Simulation summary

compound	space group	method	remark	net magnetization [μB/atom]	observed
hexagonal pentatitanium trisilicide	-	RPBE	-	0.00	-
EuCdGeS$_{4}$	No. 40	r2SCAN+D4	in its own antiferromagnetic order	0.00	-
La$_{3}$Ni	No. 62	r2SCAN+rVV10	-	0.00	-
Ce8Sb2S15	I41cd	DFT-LDA	-	0.32	-
L12 ScRh$_{3}$	-	DFT-LDA	-	0.00	-
schafarzikite (FeSb$_{2}$O$_{4}$)	-	revPBE	in its own antiferromagnetic order	0.00	-
LuFe$_{2}$O$_{4}$	No. 166	BEEF-vdW	in its own antiferromagnetic order	0.00	saturation moment per atom 0.4143 μB (charge-ordered layered rhombohedral-derived, magnetisation)
pyrophanite (MnTiO3)	R-3	DFT (PBEsol)	in its own antiferromagnetic order	0.00	-